Simulation summary

According to r2SCAN+rVV10, 1T-TaSe2 (space group P-3m1) (remark: doubtful: it includes the strain energy of another functional's geometry) has a formation energy from the elements of -0.89 eV atom⁻¹.
According to GGA-PBE, Sc2Ge2Se5 (space group P-3m1) (remark: doubtful: it includes the strain energy of another functional's geometry) has a formation energy from the elements of -0.99 eV atom⁻¹.
At the MACE-MPA-0 (machine-learned potential) level, LaBiAl2O6 (space group R32) shows a formation energy from the elements of -2.83 eV atom⁻¹.
According to PBE+D3(BJ), Ti2SSe3 (space group P3m1) has a formation energy from the elements of -1.20 eV atom⁻¹.
At the PET-OMat-S (machine-learned potential) level, strontium indium niobium sulfide (Sr2InNbS6) (space group Pmm2) shows a formation energy from the elements of -1.19 eV atom⁻¹.
According to LDA, tin platinum selenide (SnPtSe4) (space group C2/m) (remark: doubtful: it includes the strain energy of another functional's geometry) has a formation energy from the elements of -0.38 eV atom⁻¹.
According to MACE-MPA-0 (machine-learned potential), HfNbNO3 (space group P2_1) has a formation energy from the elements of -2.68 eV atom⁻¹.
According to rev-vdW-DF2, SbTeI (space group P2_1/c) has a formation energy from the elements of -0.34 eV atom⁻¹. As measured, SbTeI (C2/m) has a formation enthalpy of -55.9 kJ/mol (at 298 K, by electromotive force measurements).
At the PBE+U level, yttrium vanadium fluoride (YVF7) (space group P2_1/m) shows a formation energy from the elements of -3.71 eV atom⁻¹.
According to r²SCAN, intermetallic NbAl (space group Cmmm) has a formation energy from the elements of -0.33 eV atom⁻¹.
At the r²SCAN level, chromium vanadium tantalum oxide (CrV4TaO12) (space group Cmmm) (remark: doubtful: it includes the strain energy of another functional's geometry) shows a formation energy from the elements of -2.70 eV atom⁻¹.
At the r²SCAN level, La3Rh2 (space group R-3) shows a formation energy from the elements of -0.70 eV atom⁻¹.
At the PBE+U level, potassium lithium vanadium oxide (K3LiVO4) (space group C2/c) shows a formation energy from the elements of -1.96 eV atom⁻¹.
At the PET-OMat-S (machine-learned potential) level, Au4PbSiP4 (space group Amm2) shows a formation energy from the elements of -0.03 eV atom⁻¹.
At the MACE-MPA-0 (machine-learned potential) level, Ba2TiSnO6 (space group Amm2) shows a formation energy from the elements of -2.77 eV atom⁻¹.
At the SevenNet-0 (machine-learned potential) level, a free-standing 2D crystal of copper tin oxide (CuSnO2) shows a formation energy from the elements of -0.89 eV atom⁻¹.
At the GGA-PBE level, Zr4Ge3Sn (space group P3m1) (remark: doubtful: it includes the strain energy of another functional's geometry) shows a formation energy from the elements of -0.09 eV atom⁻¹.
At the LDA level, Fe2Pd4GeSi (space group P4/mmm) (remark: not the ground state) shows a formation energy from the elements of -0.24 eV atom⁻¹.
According to LDA, ruthenium silver sulfide (Ru3AgS3) (space group P6_3/m) has a formation energy from the elements of -0.16 eV atom⁻¹.
According to r²SCAN, CuIr2P2I2 (space group F-43m) (remark: doubtful: it includes the strain energy of another functional's geometry) has a formation energy from the elements of -0.10 eV atom⁻¹.
At the PET-OMAD-S (machine-learned potential) level, intermetallic AuAg3 (space group R-3m) shows a formation energy from the elements of -0.02 eV atom⁻¹.
At the MACE-MPA-0 (machine-learned potential) level, GeTiCSn (space group R3m) (remark: doubtful: it includes the strain energy of another functional's geometry) shows a formation energy from the elements of 0.23 eV atom⁻¹.
According to GGA-PBE, CdGeN2 (space group P3m1) has a formation energy from the elements of 0.23 eV atom⁻¹.
According to GGA-PBE, intermetallic AuBi3 (space group P4/mmm) has a formation energy from the elements of 0.19 eV atom⁻¹.